Calculated properties

Crystal; Symmetry; System; Method; Remark; Result; experimental value
Ga4Mn; Im-3m; -3% [111] uniaxial strain; PBE; -; "largest on-site spin moment 1.146 μ_B; strain energy E_s 8.337 meV/atom; σ (uniaxial, tension positive) -5.310 GPa"; unstrained Ga4Mn (cubic PtHg4 type, Im-3m): ordered moment 0.8 μB (for Mn, 1.5 K, neutron powder diffraction)
cubic CdTe; -; biaxially strained by +1.5% in the (001) plane; PET-OMAD-S (machine-learned potential); -; mean atomic volume 35 Å³/atom; unstrained CdTe (F-43m): volume 34.01 Å³/atom (diffraction)
SnAsGe2; Pmm2; 8 GPa; PBE; doubtful; DOS near E_F (about ±0.2 eV) 0.362 states/eV per atom; -
Cd3Se2Te; Cmc21; +2% biaxial strain in the (010) plane; SevenNet-l3i5+D3(BJ) (machine-learned potential); -; mean atomic volume 31 Å³/atom; -
B2NAs; P-3m1; -; rev-vdW-DF2; -; mean atomic volume 12 Å³/atom; -
Au2Na; Fd-3m; 2.5 GPa; LDA (VWN); -; computed energy band gap 0.0 eV; -
3R-TaS2; R3m; -; LDA; -; mean atomic volume 18 Å³/atom; TaS2 (Fmm2): volume 35.06 Å³/atom (diffraction)
Hf3S4Se2; Cm; biaxially strained by -0.5% in the (010) plane; SevenNet-0+D3(BJ) (machine-learned potential); -; mean atomic volume 22 Å³/atom; -
Zn3STe2; I4/mmm; -; PET-MAD-S 1.6 (machine-learned potential); -; bulk modulus B 43 GPa; -
InTlS2-III; P63/mmc; +2% biaxial strain in (11-20), no Poisson relaxation; LAK; -; computed min. direct gap 2.116 eV; unstrained InTlS2 (monoclinic layered, C2/c): smallest direct gap 2.28 eV (300 K, optical measurements)
InGa2AlO6; R3; -0.75% uniaxial strain along [1-100]; SevenNet-0 (machine-learned potential); -; mean atomic volume 10 Å³/atom; -
ordered In0.5Ga0.5Te; -; 2D slab; PBEsol; doubtful; conduction band minimum below the vacuum level 4.0 eV; -